[r2SCAN+D4] rhombohedral RbTi2P3O12 [R-3c]: isotropic shear modulus = 62.3 GPa, isotropic Young's modulus = 161 GPa, isotropic Poisson's ratio = 0.291, elastic constant C11 = 178 GPa, elastic constant C12 = 73.1 GPa, elastic constant C13 = 111 GPa
[vdW-DF-cx] δ′-LiAl3 [Pm-3m]: isotropic shear modulus = 44.6 GPa, isotropic Young's modulus = 109 GPa, isotropic Poisson's ratio = 0.221, elastic constant C11 = 134 GPa, elastic constant C12 = 30.3 GPa, elastic constant C13 = 30.3 GPa
[RPBE] antifluorite beryllium carbide: isotropic shear modulus = 221 GPa, isotropic Young's modulus = 481 GPa, isotropic Poisson's ratio = 0.0874, elastic constant C11 = 555 GPa, elastic constant C12 = 14.1 GPa, elastic constant C13 = 14.1 GPa; vs observed: Young's modulus 314.4 GPa (CaF2 type), Poisson's ratio 0.1 (ceramic, 298 K, hot pressed, 92% dense, 90-96% pure)
[LAK] B31 nickel monosilicide: isotropic shear modulus = 83.2 GPa, isotropic Young's modulus = 214 GPa, isotropic Poisson's ratio = 0.285, elastic constant C11 = 273 GPa, elastic constant C12 = 160 GPa, elastic constant C13 = 79.3 GPa; vs observed: NiSi (Pnma): Young's modulus 132 GPa (average in polycrystalline thin film)
[vdW-DF-cx] cubic perovskite potassium tantalate: isotropic shear modulus = 129 GPa, isotropic Young's modulus = 320 GPa, isotropic Poisson's ratio = 0.235, elastic constant C11 = 452 GPa, elastic constant C12 = 76.1 GPa, elastic constant C13 = 76.1 GPa; vs observed: shear modulus 124 GPa, Young's modulus 316 GPa, Poisson's ratio 0.27, C11 393.6 GPa, C12 103 GPa (cubic, single crystal, 298 K)
[vdW-DF-cx] cubic InLi [Fd-3m]: isotropic shear modulus = 13.1 GPa, isotropic Young's modulus = 35.0 GPa, isotropic Poisson's ratio = 0.341, elastic constant C11 = 40.6 GPa, elastic constant C12 = 34.5 GPa, elastic constant C13 = 34.5 GPa; vs observed: C11 55.89 GPa (single crystal, 293 K, ultrasonic), C12 41.69 GPa (single crystal, 293 K, ultrasonic)
[revTPSS] rock-salt CaO [Fm-3m]: isotropic shear modulus = 78.7 GPa, isotropic Young's modulus = 191 GPa, isotropic Poisson's ratio = 0.212, elastic constant C11 = 221 GPa, elastic constant C12 = 55.0 GPa, elastic constant C13 = 55.0 GPa; vs observed: shear modulus 81 GPa, Young's modulus 200 GPa (ceramic), Poisson's ratio 0.218 (rock salt, single crystal, 298 K, Hill average from single-crystal constants, ultrasonic pulse), C11 224 GPa (lime, single crystal, 298 K), C12 58.1 GPa (Brillouin scattering)
[HSE] KTP-type rubidium titanyl phosphate: isotropic shear modulus = 54.3 GPa, isotropic Young's modulus = 135 GPa, isotropic Poisson's ratio = 0.244, elastic constant C11 = 163 GPa, elastic constant C12 = 45.6 GPa, elastic constant C13 = 48.9 GPa
[vdW-DF3-opt2] pyrite-type platinum diarsenide: isotropic shear modulus = 86.9 GPa, isotropic Young's modulus = 217 GPa, isotropic Poisson's ratio = 0.246, elastic constant C11 = 302 GPa, elastic constant C12 = 62.1 GPa, elastic constant C13 = 62.1 GPa
[revPBE+D3] rutile GeO2 [P42/mnm]: isotropic shear modulus = 125 GPa, isotropic Young's modulus = 316 GPa, isotropic Poisson's ratio = 0.257, elastic constant C11 = 271 GPa, elastic constant C12 = 169 GPa, elastic constant C13 = 155 GPa; vs observed: shear modulus 150 GPa (tetragonal), Young's modulus 378 GPa (tetragonal, isotropic average), Poisson's ratio 0.26 (tetragonal), C11 337.2 GPa (rutile structure, 298 K), C12 188.2 GPa (single crystal, ultrasonics), C13 187.4 GPa (rutile structure, 298 K)
[HSE06+D3] skutterudite cobalt triarsenide [Im-3]: isotropic shear modulus = 109 GPa, isotropic Young's modulus = 260 GPa, isotropic Poisson's ratio = 0.191, elastic constant C11 = 308 GPa, elastic constant C12 = 56.4 GPa, elastic constant C13 = 56.4 GPa
[rVV10] trigonal calcium hydroxide (Ca(OH)2) [P-3m1]: isotropic shear modulus = 23.2 GPa, isotropic Young's modulus = 58.6 GPa, isotropic Poisson's ratio = 0.265, elastic constant C11 = 107 GPa, elastic constant C12 = 35.8 GPa, elastic constant C13 = 16.1 GPa; vs observed: shear modulus 21.2 GPa (single crystal, Brillouin scattering), Young's modulus 38 GPa, Poisson's ratio 0.305, C11 99.28 GPa (portlandite), C12 36.18 GPa (portlandite), C13 8.4 GPa (single crystal, Brillouin scattering)